According to HSE06 hybrid DFT, the point defect Ga_Mg in wurtzite magnesium selenide (P6_3mc) (1 out of 24) has a substitution energy of 2.68 eV.

At the DFT-LDA level, the point defect F_O (4-fold site) in Y2Zr2O7 (yttrium zirconate) (C2/m) (1 out of 21) shows a net spin moment of the cell of 0.988 μB and a largest spin moment on one atom of 0.505 μB.

According to r2SCAN meta-GGA, the (001) surface of UTcC2 (Pnma) (5.5 Å slab) has a density of states within about 0.2 eV of the Fermi level of 1.132 states/eV per atom.

At the HSE06 hybrid DFT level, the point defect V_P (q = 0) (site 3 of 5) in In3Al3P5As (Pmm2) (24-atom supercell, elemental reference states) (remark: doubtful: it includes the strain energy of another functional's geometry) shows a defect formation energy of 4.39 eV.

At the r2SCAN+SOC level, Hf2Zr2N3 (P-1) shows a density of states within about 0.4 eV of the Fermi level of 0.361 states/eV per atom.

According to r2SCAN meta-GGA, the (110) surface of Mg3Zn2In (P4/mmm) (4.6 Å film) has a work function of 3.93 eV.

At the HSE06 hybrid DFT level, the point defect Te_S (4-fold site) in AgAlS2 (silver thioaluminate) (P3m1) (Te doping level: 12.5%) shows a computed widest gap near the Fermi level of 1.979 eV and a computed gap between filled and empty levels of 1.979 eV. Measurements on undoped AgAlS2 (I-42d) find a band gap of 3.13 eV (single crystal, room-temperature gap).

According to GGA-PBEsol, FrInO2 (I-42d) has a volume of 21.3 Å³ per atom.

According to GGA-PBEsol, NbNi (P4/nmm) has a density of states within about 0.4 eV of the Fermi level of 0.722 states/eV per atom.

According to GGA-PBEsol, the (311) surface of L12 TaCo3 (Pm-3m) (4.3 Å slab) has a density of states within about 0.2 eV of the Fermi level of 1.359 states/eV per atom, a spin polarisation near the Fermi level of -43.48 % and a largest spin moment on one atom of 1.282 μB.

According to DFT-LDA, MgVO3 (Cmcm) has a computed widest gap near the Fermi level of 2.389 eV and a computed gap between filled and empty levels of 0.698 eV.

At the r2SCAN meta-GGA level, Hf4InC2Te (Amm2) shows a lattice constant a of 13.93 Å, a lattice constant b of 3.407 Å, a lattice constant c of 5.906 Å, a density of 11.61 g/cm³, a mean distance to the nearest neighbour of 2.478 Å and a mean distance from In to its 6 nearest neighbours of 3.141 Å.

At the DFT-LDA level, a sheet of Ge4SSe3 (Cmc21) (1 layer) shows an electron affinity of 3.70 eV.

At the GGA-PBEsol level, the (001) surface of LaBiO4 (C2/c) (10.3 Å film) shows an electron affinity of 5.17 eV.

At the GGA-PBEsol level, a neutral H interstitial in Fe4CoNi3B4 (Amm2) (36-atom cell) shows a density of states within about 0.4 eV of the Fermi level of 0.871 states/eV per atom, a spin polarisation near the Fermi level of -23.92 %, a net spin moment of the cell of 22.87 μB and a largest spin moment on one atom of 1.697 μB.

At the HSE06 hybrid DFT level, MoRu3Al2 (P4/mmm) (remark: doubtful: it includes the strain energy of another functional's geometry) shows an energy of formation of -0.61 eV per atom.